At the PBE level, the (110) facet of indium(III) phosphide (8.3 Å film) shows an electron affinity (EA) of 3.93 eV. In the lab, the (110) surface of InP (F-43m) shows an electron affinity of 4.4 eV ((110) face, derived from the photoelectric threshold).

According to r2SCAN, ScCu2N2Cl (P-6m2, hexagonal) has a N(E) within ~0.2 eV of EF of 0.913 states/eV per atom.

At the HSE03 level, a 2D sheet of SrPbPI (R3m, rhombohedral) (1 layer) (remark: doubtful) shows a VBM depth below vacuum of 6.42 eV.

According to PBEsol, chalcopyrite silver gallium diselenide (I-42d, tetragonal) (remark: doubtful: the gap is so narrow that the bands may be inverted) has a conduction-band effective mass of 0.04 m₀.

At the PET-MAD-S 1.6 (machine-learned potential) level, Mg2ZnHgSTe3 (Pmm2, orthorhombic) shows an isotropic shear modulus μ (Hill approximation) of 16.68 GPa, an isotropic Young's modulus in the Voigt–Reuss–Hill (VRH) scheme of 44.18 GPa, a maximum phonon frequency at Γ (simulation cell) of 325.1 cm⁻¹, a ΔH_mix relative to Mg2Hg2STe3 (Pmm2) and Mg2Zn2STe3 (Pmm2) of -1.767 meV/atom, a Poisson's ratio (Voigt–Reuss–Hill average) of 0.325 and an aggregate compressional wave velocity VP of 3.557 km s⁻¹.

At the PBEsol level, the (11-20) surface of InAl2As3 (P3m1) (8.2 Å film) shows a surface energy γ of 0.66 J m⁻².

At the optB88-vdW level, a 2D sheet of platinum(IV) sulfide (P-3m1, trigonal) (4 layers) shows an electron affinity (EA) of 4.92 eV.

At the PBEsol level, Li3Ag (Pm-3m) shows a ρ of 3.304 g cm⁻³, an average distance from each atom to its closest neighbor of 2.838 Å, a length of lattice vector a of 4.014 Å, a mean nearest-neighbour (NN) distance of lithium for a coordination number of 12 of 2.838 Å and a mean nearest-neighbour (NN) distance of silver for a coordination number of 12 of 2.838 Å.

At the MACE-MPA-0 (machine-learned potential) level, the (001) surface of Fe4Co (I4/mmm) (7.0 Å film) shows a surface energy γ of 2.67 J m⁻².

At the PBEsol level, the (110) facet of MnFePdNi (P4mm, tetragonal) (7.6 Å film) shows a N(E) within ~0.2 eV of EF of 0.764 states/eV per atom, a spin polarization near the Fermi level of -46.80 % and a largest local magnetic moment (spin contribution) of 3.854 μ_B.

According to PBEsol, the (001) facet of γ-TaNO (12.8 Å film) has a surface energy γ of 1.26 J m⁻².

At the PW91 level, Al replacing Si (Al_Si) (site 1 of 3) in SnSi2Ge3 (P2, monoclinic) (1 in 8) (remark: doubtful: it includes the strain energy of another functional's geometry) shows an energy of substitution of -0.06 eV.

At the LDA level, a 2D sheet of GST-124 (R3m, rhombohedral) (1 layer) (remark: doubtful) shows a VBM depth below vacuum of 4.77 eV.

According to PBE+D3, a neutral Al-on-Zn antisite in ZnInAlS4 (R3m) (28-atom cell, from the pure elements) (remark: doubtful: it includes the strain energy of another functional's geometry) has a formation energy of -0.20 eV.

According to r2SCAN, Si replacing B (Si_B) (site 2 of 2) in Al2BAs3 (P3m1, trigonal) (1 in 6) has an energy of substitution of -0.72 eV.

According to BLYP, a neutral Ti-on-Zr antisite defect (Ti_Zr) in Hf2ZrTiN4 (C2/m, monoclinic) (32-atom cell) has a N(E) within ~0.4 eV of EF of 0.399 states/eV per atom.

According to PBE, a sheet of BiSbSe3 has a formation energy per atom of -0.32 eV/atom.

According to PBEsol, the (100) surface of SrCaTi2O6 (I-42m) (10.8 Å film) has a VBM depth below vacuum of 6.33 eV.

According to r2SCAN, the (100) facet of TiGeSi (Fdd2, orthorhombic) (4.9 Å film) has a N(E) within ~0.4 eV of EF of 0.474 states/eV per atom.

According to PBE0@PBE, the (11-20) facet of zinc silicon nitride (R3m, rhombohedral) (4.6 Å film) has an electron affinity (EA) of 3.94 eV.

According to LDA, the (11-20) facet of IrPd (R-3m, rhombohedral) (9.5 Å film) (remark: doubtful: it includes the strain energy of another functional's geometry) has a surface energy γ of 2.85 J m⁻².

According to r2SCAN, Sc replacing Hf (Sc_Hf) in HfNbAlC (P-3m1, trigonal) (12.5% Sc) has a length of lattice vector a of 3.182 Å, a c of 14.17 Å, an average distance from the dopant site to its 3 nearest neighbors of 2.269 Å and a relative change in volume per atom of 0.307 %.

At the PBEsol level, Mg3CdH5F3 (Amm2) shows a volume of 10.9 Å^3/atom.

According to LDA, the (001) facet of rock salt magnesium selenide (10.9 Å film) has a surface energy γ of 0.46 J m⁻².

At the r2SCAN level, M-YTaO4 (C2/c) shows a one-third of the trace of the high-frequency dielectric tensor of 4.288 and an isotropically averaged refractive index n(λ → ∞) of 2.071.

At the r2SCAN+D3(BJ) level, Mg2SnSiN4 (I-4) shows a harmonic mean of the directional hole effective masses of 1.088 m₀.

At the GLLB-SC level, SnGeSeTe (Pmc21, orthorhombic) shows a calculated direct gap Eg,dir of 0.915 eV.

At the HSEsol level, a 2D sheet of GeCr2SiTe6 (R3, rhombohedral) (1 layer) shows a total magnetic moment per atom of 0.60 μB/atom.

At the PBEsol level, CaMgRh4O8 (F-43m) shows a calculated energy band gap of 0.96 eV.

At the PBE level, P replacing Si (P_Si) (site 4 of 9) in Ge7Si9 (P3m1, trigonal) (1 in 27) shows an energy of substitution of 0.41 eV.

At the HSE06@PBE level, N replacing O (N_O) (site 2 of 6) in HfZr3O8 (Amm2, orthorhombic) (6.25% N) shows a calculated largest eigenvalue gap in the neighborhood of the Fermi level of 3.153 eV, a calculated occupied-unoccupied gap of 1.634 eV, a total magnetic moment per cell of 1 μ_B and a largest local magnetic moment (spin contribution) of 0.226 μ_B.

According to PBEsol, the (010) facet of BiSb3Te6 (Cm, monoclinic) (8.5 Å film) has a VBM depth below vacuum of 4.81 eV.